Calculated properties

Compound, Symmetry, System, Theory, Remark, Result, measured
LaHfNO2, Pmma, at 9 GPa, DFT (PBEsol), -, hole effective mass (harmonic mean over directions) 0.565 m_e, -
In3GaTe2Se2, P3m1, -3.6% biaxial strain in the (0001) plane, PBE+D3(BJ), -, lattice strain Δd/d0 of the (0001) planes 2.252 %, -
NiAs-type chromium arsenide, -, -, DFT-LDA, -, DOS within ~0.2 eV of EF 0.717 states/eV per atom; avg. Fermi velocity vF 3.106 10⁵ m/s; spin polarization around the Fermi energy 18.49 %; highest spin moment of any atom 2.027 μ_B, "CrAs (phase not stated): ordered moment 1.7 μB (for Cr, helimagnetic, ambient pressure, neutron diffraction)"
InAl3P4, R3m, +1.5% biaxial strain in the (10-10) plane, HSE06 hybrid DFT, -, computed Eg (direct) 2.463 eV, -
ilmenite-type LN, -, "biaxially strained by +2.4% in the (10-10) plane, cell otherwise fixed", DFT (PBEsol), -, computed Eg (direct) 3.891 eV, unstrained LiNbO3 (R3c): smallest direct gap 4.12 eV (optical absorption)
CoCu, "P-6m2, No. 187", -, DFT (PBEsol), -, min. optical phonon freq. at Γ (imag. as negative) 122.9 cm^-1, -
LaNi2Zn, "P6_3/mmc, No. 194", -1.2% (0001) biaxial strain, DFT (PBEsol), -, DOS within ~0.4 eV of EF 0.617 states/eV per atom; strain energy per atom 2.814 meV/atom; direction-averaged in-plane stress σip (positive for tension) -2.296 GPa, -
ordered Zn0.25Cd0.75S, "Cm, No. 8", uniaxial [001] strain of +3%, PET-OMat-S (machine-learned potential), -, volume 24.8 A^3/atom, -
As2GaN4Sb5, "P31m, No. 157", -, r2SCAN meta-GGA, without LO-TO splitting, highest phonon wavenumber at q = 0 (without LO–TO splitting) 579 cm^-1, -
FeRu, "P4/mmm, No. 123", "ε = +1% along [100], all other strain components zero", r²SCAN+rVV10, doubtful, DOS within ~0.2 eV of EF 1.308 states/eV per atom; avg. Fermi velocity vF 4.516 10⁵ m/s; strain energy per atom 2.128 meV/atom; applied uniaxial stress (σ > 0 for tension) 5.847 GPa, -
MnP-type platinum monogermanide, -, uniaxial [010] strain of -1%, DFT (PBE), -, volume 16.8 A^3/atom, unstrained PtGe (Pnma): volume 16.14 Å³/atom (diffraction)
AlBNP, "P3m1, No. 156", -, HSE06 hybrid DFT, -, computed band gap 0.00 eV, -